Calculated properties

Q: What does optB88-vdW give for TiPd5 [F-43m] (constrained to the ZrPd5 lattice)?
A: The calculated band gap is 0.0 eV.

Task: estimate the MACE-MPA-0 (machine-learned potential) result for YPdAlO4 [I4mm].
Answer: volume 14 Å³/atom

Task: estimate the SCAN result for SnPb3O4 [I4mm] (biaxially strained by -2.4% in the (001) plane).
Answer: hole mass (harmonic mean over directions) 1.211 m_e

Task: estimate the GW (G0W0@PBE) result for titanium orthosilicate [Cmmm].
Answer: calculated smallest direct gap 2.783 eV

Task: estimate the LDA+U result for β-MnO2 [P42/mnm] (-0.5% biaxial strain in the (001) plane).
Answer: largest spin moment on one atom 2.481 μB
In the lab, unstrained MnO2 (rutile, P42/mnm) shows an ordered moment of 2.34 μB (for Mn, neutron scattering).

Q: What does GGA-PBEsol give for AlCoNi [P3m1] (constrained to the FeCoNi lattice)?
A: The density of states within about 0.2 eV of the Fermi level is 1.210 states/eV per atom, the mean Fermi velocity is 2.264 10⁵ m/s, the spin polarisation near the Fermi level is -63.53 % and the largest spin moment on one atom is 1.264 μB.

Q: What does GGA-PBEsol give for ScIn3O6 [Cm]?
A: The mean electron effective mass is 0.24 m_e.

Q: What does DFT-LDA give for NaSr2NbS6 [Fm-3m]?
A: The density of states within about 0.2 eV of the Fermi level is 0.784 states/eV per atom.

Task: estimate the r²SCAN result for La2Al3In [Pmm2] (biaxially strained by +1% in the (001) plane).
Answer: density of states within about 0.2 eV of the Fermi level 0.483 states/eV per atom

Task: estimate the GGA-PBEsol result for Sr2BiNbO6 [I4/m].
Answer: mean electron effective mass 0.56 m_e

Q: What does DFT-LDA give for Cd3BiPAs2 [P-6m2]?
A: The formation energy is 0.2 eV/atom.

Q: What does GGA-PBE give for Co2P [Fm-3m]?
A: The volume is 11 Å³/atom.
Measurements on Co2P (Pnma) find a volume of 10.92 Å³/atom (diffraction).

Q: What does PET-OMat-S+D3(BJ) (machine-learned potential) give for silicon diselenide [P3_121] (biaxially strained by +1% in the (0001) plane)?
A: The volume is 25 Å³/atom.
In the lab, unstrained SiSe2 (Ibam) shows a volume of 28.25 Å³/atom (diffraction).

Q: What does HSE06@PBE give for MgZn3O4 [P3m1] (biaxially strained by -0.5% in the (0001) plane)?
A: The calculated band gap is 3.0 eV.
In the lab, MgZn3O4 (alloy, P63mc) shows a band gap of 3.83 eV (film, optical absorption).

Task: estimate the r²SCAN result for alpha-silver gallium oxide.
Answer: calculated band gap 1.1 eV
Experiment gives it a band gap of 2.38 eV (α, delafossite).

Q: What does GGA-PBEsol give for Ba3ZrTi2O9 [Cmm2] (at 10 gigapascals)?
A: The mean electron effective mass is 0.56 m_e.

Q: What does MS2 give for CoCu3 [R-3m] (remark: doubtful: it includes the strain energy of another functional's geometry)?
A: The formation energy is 0.0 eV/atom.

Task: estimate the revPBE+D3 result for a freestanding sheet of bismuth telluride.
Answer: ionization energy 5.3 eV

Q: What does GGA-PBEsol give for InAlSb2 [Pmn2_1] ((100)-plane biaxial strain: +1.5%, cell clamped out of plane)?
A: The energy relative to the unstrained cell is 4.899 meV/atom and the mean in-plane stress, positive in tension is 1.604 GPa.

Q: What does SevenNet-0 (machine-learned potential) give for Sn3Ge8Si3 [Cm]?
A: The volume is 25 Å³/atom.

Task: estimate the DFT-LDA result for InGaPAs [R3m] (remark: without LO-TO splitting).
Answer: highest zone-center phonon frequency 322 cm-1

Task: estimate the GGA-PBEsol result for LaBi2O4Cl [P4/mmm] ([110]–[001] shear strain: +0.75%).
Answer: hole mass (harmonic mean over directions) 0.993 m_e, energy relative to the unstrained cell 0.017 meV/atom and shear stress 0.092 GPa

Q: What does MACE-MPA-0+D3(BJ) (machine-learned potential) give for SrAl2PbO6 [I-42m] (remark: without LO-TO splitting)?
A: The highest zone-center phonon frequency is 674 cm-1.

Task: estimate the PBEsol+D3 result for aragonite-type strontium carbonate (constrained to the CaCO3 lattice).
Answer: calculated smallest direct gap 4.507 eV